Formula; Space group; Functional; Volume per atom [Å^3/atom]; observed
zinc metasilicate; R-3, rhombohedral; r²SCAN+rVV10; 14.2; ZnSiO3 (C2/c): volume = 11.05 Å³/atom (diffraction)
MgIn2SiP4; I-42m; DFT-r2SCAN; 23.2; -
Li3NbO4; Fmm2; r²SCAN+rVV10; 8.9; Li3NbO4 (C2/m): volume = 9.48 Å³/atom (300 K, diffraction)
Cu6P2Se; I4/mmm, tetragonal; DFT-r2SCAN; 14.4; -
Ba2OTe; I-42d, tetragonal; r²SCANh; 33.4; Ba2OTe (P4/nmm): volume = 31.49 Å³/atom (200 K, diffraction)
Y4N2S3; R-3m; DFT-r2SCAN; 20.3; -
PbB2O3F2; P3, trigonal; DFT-r2SCAN; 10.7; -
CsTmS2; P63/mmc; r²SCAN+rVV10; 27.6; -
PtLi2H2; I4/mmm, tetragonal; vdW-DF-cx; 9.8; -
lithium hexafluorohafnate; P-31m, trigonal; rev-vdW-DF2; 11.1; volume = 11.06 Å³/atom (293 K, diffraction)
TeI2Br; C2/m, monoclinic; r²SCAN+D4; 43.4; -
NiLu2; I4/mcm, tetragonal; DFT-r2SCAN; 21.8; -
ZrBr4; Cmmm; r²SCAN+rVV10; 31.4; -
KGe5As5P2; P21/c; r²SCAN+rVV10; 26.1; -
CsK2CoO4; I-42m; r²SCAN+U; 19.5; -
HgZn3; P-6m2; DFT-r2SCAN; 17.4; -